{"compound": "(100)-oriented In3PAsSb surface", "space_group": "Imm2, No. 44", "system": "8.7 Å thick film", "method": "HSE06", "theoretical smallest direct gap [eV]": 1.266}
{"compound": "Mg5S3Te2", "space_group": "I-4m2", "system": "(100) surface, 4.3 Å film", "method": "HSE06", "theoretical smallest direct gap [eV]": 2.625}
{"compound": "(010)-oriented ordered Cd0.6Zn0.4S surface", "space_group": "Cm, No. 8", "system": "4.0 Å thick film", "method": "HSEsol", "theoretical smallest direct gap [eV]": 3.263}
{"compound": "altaite (PbTe)", "method": "revPBE", "theoretical smallest direct gap [eV]": 0.732, "observed": "smallest direct gap 0.32 eV (rocksalt, 300 K, direct)"}
{"compound": "Sb2Se3", "space_group": "Pnma, No. 62", "method": "LDA", "theoretical smallest direct gap [eV]": 0.739, "observed": "smallest direct gap 1.22 eV"}
{"compound": "(11-20)-oriented ordered In0.5Ga0.5N surface", "space_group": "P3m1, No. 156", "system": "6.7 Å thick film", "method": "HSE06@PBE", "theoretical smallest direct gap [eV]": 1.833, "observed": "In0.5Ga0.5N (alloy, wurtzite, P63mc): band gap 1.75 eV (film, 295 K, optical absorption)"}
{"compound": "ordered W0.5Mo0.5Se2", "space_group": "Pmmn, No. 59", "method": "HSE06", "theoretical smallest direct gap [eV]": 1.569, "observed": "W0.5Mo0.5Se2 (alloy, P63/mmc): smallest direct gap 1.6 eV (80 K, reflectance)"}
{"compound": "MgO", "space_group": "Fm-3m", "method": "PBE+D3(BJ)", "theoretical smallest direct gap [eV]": 4.485, "observed": "band gap 7.8 eV"}